Within HSE06@PBE, Cd2ZnS3 (I-4m2) is found to have a calculated band gap of 2.2 eV.
Within SevenNet-l3i5+D3(BJ) (machine-learned potential), ordered Ga0.5Al0.5As (P3m1) is found to have a shear modulus (Hill average) of 27.70 GPa, a Young's modulus (Hill average) of 73.06 GPa, an elastic constant C11 of 105.9 GPa, an elastic constant C12 of 52.01 GPa, an elastic constant C13 of 39.62 GPa and an elastic constant C33 of 131.7 GPa.
Within DFT (r2SCAN), D022 NbGa3 is found to have a density of states within about 0.2 eV of the Fermi level of 0.131 states/eV per atom.
HCdOF (P63mc) was studied in DFT (PBE), where its mean electronic relative permittivity equals 2.862, its long-wavelength refractive index (mean over directions) equals 1.692 and its birefringence (extraordinary less ordinary index) equals -0.181.
ScB5N6 (P-6m2) (on the lattice of AlB5N6) was studied in DFT (PBE) (remark: doubtful), where its density of states within about 0.4 eV of the Fermi level equals 0.088 states/eV per atom.
A 2D slab of PtS2 was studied in DFT (PBE) (remark: without LO-TO splitting), where its highest zone-center phonon equals 326 cm-1.
D0a TaNi3 (under uniaxial strain of -2.4% in the [010] direction) was studied in EAM (force field), where its volume equals 12 Å³/atom. Experiment gives unstrained TaNi3 (Pmmn) a volume of 12.22 Å³/atom (diffraction).
Within PET-OMat-S (machine-learned potential), PdNi6Al (P4/mmm) (+1.6% biaxial strain in the (001) plane) is found to have a volume of 12 Å³/atom.